Computed values

| Crystal | Symmetry | Case | Method | Remark | Result | observed |
|---|---|---|---|---|---|---|
| Bi2Te3 | R-3m | 2D sheet, 1 layer thick | vdW-DF-C09 | - | energy of formation -0.14 eV/atom | - |
| Al2In2BP5 | Cm | (010) surface plane, film thickness 5.8 Å | DFT-PBE | - | theoretical band gap 0.43 eV | - |
| TaSiC2 | R3m | (11-20) surface plane, film thickness 8.0 Å | DFT-PBEsol | - | density of states within about 0.2 eV of the Fermi level 0.238 states/eV per atom | - |
| BeZnSTe | Cm | (010) surface plane, film thickness 5.8 Å | DFT (LDA) | - | theoretical band gap 1.80 eV | - |
| MnFeCo | P3m1 | (11-20) surface plane, film thickness 3.6 Å | SevenNet-0 (machine-learned potential) | - | surface energy 2.39 J/m2 | - |
| Al3GaP4 | P-43m | - | DFT-PBE | - | lattice constant a 5.506 Å | - |
| Ga5AlAs6 | P3m1 | substitutional Pb on the Ga site (site 5 of 5), 1 of 15 replaced | DFT-PBE | - | substitution energy 1.44 eV | - |
| Hf2TiS6 | C2/m | 2D sheet, N = 2 layers | HSE03 | - | theoretical smallest direct gap 1.174 eV | - |
| ScInAl2N4 | R3m | - | DFT-PBEsol | - | theoretical widest gap near the Fermi level 1.489 eV; theoretical gap between filled and empty levels 1.489 eV | - |
| TaVTe5Se3 | P1 | - | PET-OMat-S (machine-learned potential) | - | shear modulus (Hill average) 20.96 GPa; Young's modulus (Hill average) 53.10 GPa; highest zone-centre vibration of the computed cell 259.8 cm⁻¹; energy of mixing from TaVTe8 and TaVSe8 in the P422 structure -11.97 meV/atom | - |
| scacchite (MnCl2) | R-3m | 2D sheet, 1 layer thick | HSEsol | not the ground state | net moment 1.67 μB/atom | - |
| AcH2 | Fm-3m | neutral H vacancy, 48-atom supercell | DFT-r2SCAN | - | density of states within about 0.4 eV of the Fermi level 0.311 states/eV per atom | - |
| Mg2CdSnO4 | Pm | Ag substituting for Mg (site 1 of 2), 1 in 8 | vdW-DF-cx | doubtful | net spin moment of the cell 0.424 μB; largest spin moment on one atom 0.055 μB | - |
| TiNb4CN4 | C2/m | - | DFT-PBEsol | - | lattice constant a 10.25 Å; lattice constant b 3.081 Å; lattice constant c 7.564 Å | - |
| C | R-3m | 2D sheet, N = 2 layers | optB88-vdW | doubtful | work function 4.45 eV | C (graphene): work function 4.92 eV (monolayer, single layer, CVD-grown, wet-transferred, KPFM) |
| Al2CS | R-3m | (11-20) surface plane, film thickness 6.4 Å | DFT-PBE | - | mean distance to the nearest neighbour 2.088 Å; distance between the film's outermost nuclei 5.209 Å; shortest distance between two atoms 1.974 Å | - |
| B19 WIr | Pmma | (001) surface, 4.9 Å film | DFT-r2SCAN | - | work function 5.17 eV | - |
| Se | P3121 | substitutional I atom, doped at 1 in 27, biaxially strained by -1% in the (0001) plane | DFT-r2SCAN | doubtful: it includes the strain energy of another functional's geometry | substitution energy 0.67 eV | - |
| Si2CGe | P3m1 | (11-20) surface, 3.5 Å film | DFT-PBEsol | - | ionization energy 4.53 eV | - |
| Cs2Na2TeS | P4mm | - | DFT-PBE | - | lattice constant a 5.085 Å; lattice constant c 8.391 Å | - |
| WMoN2 | Pnnm | (100) surface plane, film thickness 4.9 Å | PBE+rVV10L | doubtful: it includes the strain energy of another functional's geometry | surface energy 2.16 J/m2 | - |
| LuTaO4 | I41/amd | - | DFT-PBE | - | energy of formation -3.17 eV/atom | - |
| In2Al2N3P | Pmm2 | - | DFT-PBEsol | - | density of states within about 0.4 eV of the Fermi level 0.077 states/eV per atom | - |
| B4 MgO | - | - | optB88-vdW | - | volume 12.3 Å³/atom | MgO (Fm-3m): volume 9.34 Å³/atom (diffraction) |